Computed values

## Y2CuAl [P4/mmm, #123]
LDA results
theoretical bandgap: 0.0 eV

## Pd3PtCu4 [Im-3m, #229]
HSE06 results
theoretical bandgap: 0.0 eV

## La2TbAg [P4/mmm, #123]
HSE06 results
theoretical bandgap: 0.0 eV

## Po3AsP [P2/c, #13], (100) in-plane biaxial strain of +2.25%, no out-of-plane cell relaxation
HSE06+D3(BJ) results
theoretical bandgap: 0.0 eV

## CH4N2O [Pnma, #62]
HSE06+D3 results
theoretical bandgap: 6.9 eV

## GeF4 [C2/c, #15], (010) biaxial strain, ε = +1%
HSE06+D3 results
theoretical bandgap: 8.3 eV

## GeO2 [C2/m, #12], uniaxial [001] strain of +1%
HSE06 results
theoretical bandgap: 5.6 eV
observed: unstrained GeO2 (rutile, P42/mnm): band gap = 4.68 eV (10 K, optical absorption)

## Cs2TlAlCl6 [Fm-3m]
HLE17 results
theoretical bandgap: 4.7 eV

## Cs4Au2AsP [Amm2, #38], uniaxially strained by -2.4% along [100], zero transverse strain
M06 results
theoretical bandgap: 2.0 eV

## Ba2Li6In [P-3m1], -3% uniaxial strain along [0001]
r2SCAN+D3(BJ)-ATM results
theoretical bandgap: 0.0 eV

## ZrW2TiC4 [C2/m, #12], (001) in-plane biaxial strain of +2.4%, no out-of-plane cell relaxation
PBEsol results
theoretical bandgap: 0.0 eV

## CuNbO3 [P21/c, #14], (100) biaxial strain, ε = -0.8%
HSE06 results
theoretical bandgap: 1.8 eV
observed: unstrained CuNbO3 (phase not stated): band gap = 2.0 eV (approximate)

## CaCuAuSn2 [P2/c, #13]
HSE06 results
theoretical bandgap: 0.0 eV

## InAl3P4 [Amm2], on the lattice of GaAl3P4
GW (G₀W₀@HSE06) results
theoretical bandgap: 2.2 eV

## Hf2NbGa [Cmcm, #63]
LDA results
theoretical bandgap: 0.0 eV

## Na2PbSiSe4 [I-42m, #121], fixed Na2BaSiSe4 cell
MS2 results
theoretical bandgap: 1.8 eV

## LiNbFeSn [F-43m, #216], (001) in-plane biaxial strain of +1%, no out-of-plane cell relaxation
HSE06 results
theoretical bandgap: 1.2 eV

## epsilon-Fe3N, FM configuration
AM05 results
theoretical bandgap: 0.0 eV

## K3NiO2 [P42/mnm, #136], (110) biaxial strain, ε = -3%
MGGAC results
theoretical bandgap: 0.0 eV

## Sr2YTaO6 [P21/c, #14]
GLLB-SC results
theoretical bandgap: 6.8 eV
observed: band gap = 4.7 eV (powder, diffuse reflectance)

## Zr3TaSi2 [P-3m1]
HSE06 results
theoretical bandgap: 0.0 eV

## Cd8S5Se2Te [P3m1, #156]
LDA results
theoretical bandgap: 0.0 eV

## C10H4F3NO2S [P21/c]
HSE06+D3(BJ) results
theoretical bandgap: 3.9 eV

## wurtzite ZnTe, (11-20) biaxial strain, ε = -3%
HSEsol results
theoretical bandgap: 2.0 eV
observed: ZnTe (P63mc): band gap = 2.3 eV (nanostructure, micro-photoluminescence of single nanowires at room temperature)